DFT results

Ta₂W₃Ru₂ (space group R-3m, No. 166); PET-MAD-S 1.6 (machine-learned potential); shear modulus (VRH average): 107.6 GPa; isotropic Young's modulus in the Voigt–Reuss–Hill (VRH) scheme: 278.7 GPa; elastic constant C11: 379.8 GPa; elastic constant C12: 171.6 GPa; elastic constant C13: 134.2 GPa; elastic constant C33: 395.9 GPa
Pb₄SSe₂Te (space group P-4m2, No. 115); DFT-PBEsol; m_e*: 0.54 m0
CuAu-ordered Al₀.₅Ga₀.₅N; DFT-PBEsol; mass per unit volume: 4.744 g cm⁻³; ⟨d_NN⟩: 1.908 angstrom; lattice parameter a: 3.142 angstrom; cell parameter along the c axis: 4.423 angstrom; average distance from the Ga site to its 4 nearest neighbors: 1.948 angstrom
B₂PAs (space group P-4m2, No. 115), at 16 gigapascals; DD-RSH-CAM; calculated band-gap energy: 1.68 eV
ordered MgSe₀.₅Te₀.₅ (space group R-3m, No. 166); DFT-PBEsol; elastic constant C13: 33.32 GPa; elastic constant C33: 104.5 GPa; elastic constant C44: 38.74 GPa; Poisson's ratio ν_H in the Hill approximation: 0.231; longitudinal sound velocity v_l (polycrystalline): 4.814 km s⁻¹; transverse elastic wave velocity in the polycrystal: 2.847 km s⁻¹
ZrPtSSe3 (space group Pm); DFT-r2SCAN (remark: doubtful); m_e*: 0.47 m0
RbKTl₂Cl₄ (space group P2/m, No. 10); r2SCAN+SOC (remark: doubtful); harmonic average of the effective mass of holes over crystal directions: 1.859 m0
PtTiGa (space group P6₃/mmc, No. 194); DFT-HSE06; calculated band-gap energy: 0.00 eV
Co₂TaSi₃ (space group P-4m2, No. 115); PBEsol+DMFT; max. long-lived d moment (PM state): 0.039 μB; largest equal-time local magnetic moment of any d shell: 1.343 μB; ratio of the quasiparticle effective mass to the band mass: 1.081
GePtO₄ (space group Cmmm, No. 65); DFT-PBEsol; average volume per atom: 10.2 Å^3/atom
Be₂CdZn₂Te₅ (space group I-4m2, No. 119); DFT-PBEsol; harmonic average of the effective mass of holes over crystal directions: 0.255 m0; shear modulus (VRH average): 25.34 GPa; isotropic Young's modulus in the Voigt–Reuss–Hill (VRH) scheme: 65.40 GPa; elastic constant C11: 90.59 GPa; elastic constant C12: 23.18 GPa
SrSiTeO6 (space group P-6c2); MACE-MPA-0 (machine-learned potential); min. optical phonon freq. at Γ (imag. as negative): 55.13 1/cm
wurtzite SiGe (space group P63mc), at 1 GPa; DFT-HSE06; lattice parameter a: 3.895 angstrom; cell parameter along the c axis: 6.431 angstrom; mass per unit volume: 3.959 g cm⁻³; ⟨d_NN⟩: 2.390 angstrom; smallest first-neighbour distance of germanium: 2.390 angstrom; longest Ge bond length in the first coordination shell: 2.406 angstrom
PtP₂ (space group C2/c, No. 15); DFT-r2SCAN (remark: doubtful: the gap is so narrow that the bands may be inverted); harmonic average of the effective mass of holes over crystal directions: 0.579 m0
CsOsF6 (space group R-3m); optB86b-vdW; magnetization M: 0.38 μ_B/atom
SnNb₂O₆ (space group C2/c, No. 15); r2SCAN+D3(BJ) (remark: without LO-TO splitting); highest Γ-point phonon frequency: 899 1/cm
K₂AuBr₂Cl₂ (space group Cmmm, No. 65), (001) plane strained biaxially by -0.5%; PET-OMAD-S (machine-learned potential); total energy per atom referenced to zero strain: 0.156 meV atom⁻¹; avg. in-plane stress (+ = tension): -0.166 GPa
B₇P₃As₂Sb₂ (space group R3m, No. 160); DFT-PBEsol; min. optical phonon freq. at Γ (imag. as negative): 66.43 1/cm; Tr(κ_L)/3 at room temperature: 152.2 W m⁻¹ K⁻¹; 300 K lattice thermal conductivity (LTC) transverse to the c axis: 201.6 W m⁻¹ K⁻¹; κ_L along the c axis at room temperature: 53.46 W m⁻¹ K⁻¹; directionally averaged lattice thermal conductivity at room temperature without isotope scattering: 173.1 W m⁻¹ K⁻¹
PtTe₂ (space group Pnnm, No. 58); optB88-vdW; average volume per atom: 27.4 Å^3/atom [experiment: PtTe2 (P-3m1): volume 24.43 Å³/atom (diffraction)]
CsK₂AsO₄ (space group I-42m, No. 121); TASK; m_e*: 0.60 m0
BaPdBiO6 (space group P312); DFT-r2SCAN; heat of formation: -1.18 eV atom⁻¹
Cs₂SrMg₂S₄ (space group C2/m, No. 12), (001) plane strained biaxially by +1.6%; DFT-PBEsol; total energy per atom referenced to zero strain: 2.809 meV atom⁻¹; avg. in-plane stress (+ = tension): 0.956 GPa
rhombohedral V₂O₃, uniaxial strain ∥ [0001]: +0.8%; PBEsol+DMFT; calculated band-gap energy: 0.00 eV [experiment: unstrained V2O3 (monoclinic, C2/c): optical gap 0.66 eV (low-temperature insulating phase)]
SrAlPt₂Sn (space group I-4m2, No. 119); DFT-r2SCAN; average volume per atom: 21.6 Å^3/atom
Pt4AlGa3Ge4 (space group P-43m), +2% uniaxial strain along [001]; DFT-HSE06; calculated band-gap energy: 0.00 eV
Si5C2Ge3 (space group R3m), at 2 GPa; DFT-PBEsol; min. optical phonon freq. at Γ (imag. as negative): 58.09 1/cm
Ca₂GaGe (space group Amm2, No. 38); DFT-r2SCAN; electronic density of states near the Fermi level (within about 0.2 eV): 0.269 states/eV per atom; average electron speed at the Fermi level: 4.752 10⁵ m/s; Drude ħω_p (rms average over x, y and z): 2.600 eV; direction-averaged resistivity scaling figure of merit (ρ_0λ): 38.18 10⁻¹⁶ Ω m²
TiW₂Al₂ (space group P4/mbm, No. 127); DFT-PBEsol; bulk modulus B_0: 192 GPa
TiMo5CuAg (space group Pmm2); DFT-PBEsol; θ_D from the mean sound velocity: 385.3 K
ZrIrCoAl (space group F-43m, No. 216), (001) plane strained biaxially by +1.2%; DFT-r2SCAN; average volume per atom: 15.3 Å^3/atom
Ca₃Sb₂S₄Te₂ (space group R-3m, No. 166); HSE06+D3(BJ); calculated min. direct gap: 1.397 eV; harmonic average of the effective mass of holes over crystal directions: 0.595 m0; shear modulus (VRH average): 34.36 GPa; isotropic Young's modulus in the Voigt–Reuss–Hill (VRH) scheme: 84.50 GPa; elastic constant C11: 108.1 GPa; elastic constant C12: 27.51 GPa
PbZnS₂ (space group Pmn2₁, No. 31), at 4 gigapascals; HSEsol; calculated min. direct gap: 2.137 eV